According to DFT (r2SCAN), Y4GeS3 in R-3m has a magnetization M of 0.00 μ_B/atom.
When Fe3Si (Fm-3m) is measured, the ordered moment is 2.4 μB (for Fe) and the saturation magnetisation is 1.24 T. At the DFT (r2SCAN) level, D03 Fe₃Si shows a highest magnetic moment on any atom of 2.65 μ_B, a spontaneous magnetization of 1.72 T and an energy change from FM to the most stable non-FM ordering of 78 meV per magnetic atom.
According to a search for hops corrected in HSE06 (with a learned potential, which alone relaxed some or all structures), BaCu2S2 in Pnma (ion: Cu, by: vacancy, directions: 1) has a V_Cu hopping barrier E_mig for the easiest percolating pathway at the HSE06 level of 0.26 eV.
At the hybrid DFT (HSE06) level, tetragonal BiScO₄ in I4₁md shows a computed E_gap of 1.36 eV.
At the DFT (r2SCAN) level, a (112̄0)-oriented surface of rhombohedral Ta₂Fe₃Ge in R3̄m shows a γ_surf of 2.57 J/m².
At the r2SCAN+rVV10 level, monoclinic Ga₂Te₂S in Cc shows a theoretical density of 4.99 g/cm^3, an energy above the lowest-energy combination of other phases of 27 meV per atom and a cohesive energy (E_coh) of 3.34 eV atom⁻¹.
According to DFT (r2SCAN), a (110)-oriented surface of orthorhombic NbPd₂ in Immm has a work function Φ of 4.68 eV.
According to r2SCAN+rVV10, CaTl2Bi in P4/mmm has a bulk modulus B of 38 GPa.
At the r2SCAN+rVV10 level, monoclinic SrHfSiO₅ in C2/c shows a formation enthalpy of -3.51 eV atom⁻¹.
At the DFT (r2SCAN) level, tetragonal Zr₂Zn in I4/mmm shows a volume per atom of 20.4 A^3/atom.
At the r2SCAN+rVV10 level, tetragonal RbLiZnO₂ in I4̄m2 shows a theoretical density of 4.58 g/cm^3, an energy above the lowest-energy combination of other phases of 5 meV per atom and a cohesive energy (E_coh) of 3.67 eV atom⁻¹.
According to hybrid DFT (HSE06), Hg3BeSe4 in I-42m has a computed smallest direct gap of 0.76 eV.
According to r2SCAN+rVV10, double perovskite Cs₂AgAsCl₆ has a shear modulus of 15 GPa and an elastic modulus of 39 GPa.
According to Boltzmann equation in r2SCAN, with Zn's mass set to 24.3, ZnTa2O6 in P42/mnm (temperature: 300, mass of: Zn, mass: 24.3) has a r2SCAN Boltzmann-transport lattice thermal conductivity κ_lat at 300 K, averaged over x, y and z, with the mass of one element artificially changed of 4.87 W/mK, a largest eigenvalue of κ_lat (r2SCAN, phonon BTE, T = 300 K, one element's mass altered) of 5.13 W/mK, a r2SCAN BTE phonon thermal conductivity κ_ph in the direction of poorest heat conduction at 300 K, with one element assigned a different mass of 4.34 W/mK, a κ_L,max/κ_L,min at 300 K (r²SCAN, BTE, mass of one element modified) of 1.18, an isotopically pure average lattice thermal conductivity at 300 K (r2SCAN, BTE, one element's mass changed) of 4.88 W/mK and a r²SCAN BTE mode-averaged phonon linewidth normalized by frequency at 300 K with mass substitution on one element of 4.32 %.
At the DFT (r2SCAN) level, monoclinic K₃NaCr₂O₈ shows a formation enthalpy of -2.14 eV atom⁻¹.
According to r2SCANh, MgBe2As2 in P-3m1 has a computed E_gap of 1.28 eV.
At the fully quasi-harmonic phonons in HSE06 (with r2SCAN's k-mesh correction) level, Al2GeTe in I-42d shows an α_V/3 (300 K, full QHA, HSE06) of 6.1 ppm/K.
According to DFT (r2SCAN), the (102) surface of Ni5B3 in I4/mcm (no spin) has a work function Φ of 5.11 eV.
At the Meep, on r2SCAN level, A15 V₃As shows a wire-grid PER at 248 nm of 29.5 dB and a wire grid polarizer transmission (248 nm) of 46 %.
At the r2SCAN+U+rVV10 with independent particles and r2SCAN+U+rVV10's gap, where absorption reaches 1 per μm level, monoclinic RbMo₃Cl₇ in C2/c shows an optical absorption edge taken at α = 1 μm⁻¹ of 3.17 eV.
At the hybrid DFT (HSE06) level, rhombohedral Cd₃InAlO₆ in R3m shows a computed smallest direct gap of 1.59 eV.
According to DFT (r2SCAN), stannite-type CuZn₂GaSe₄ has a lattice thermal conductivity along the most conductive direction at 300 K (BTE, r2SCAN) of 9.93 W/mK and a relative increase in r²SCAN κ_lat at T = 300 K on removing phonon-isotope scattering of 1.71 %.
In experiments on MgTa2O6 (P42/mnm), the static permittivity is 30.5 (powder, microwave dielectric measurement). At the hybrid DFT (HSE06) level, MgTa2O6 in Pbcn shows a static relative permittivity of 17.4.
According to r2SCAN+U, with HSE06's ε∞, Mg2MnWO6 in R3 has a top of the phonon spectrum at Γ with the LO–TO correction applied of 808 cm-1 and a largest principal refractive index of 2.07.